compound & space group & theory & atomic volume [Å^3/atom] & experimental value \\
\hline
cubic La2O3 & No. 206 & revPBE & 18.9 & volume 18.62 Å³/atom (diffraction) \\
KSbSe2 & No. 2 & optB88-vdW & 30.9 & volume 30.48 Å³/atom (diffraction) \\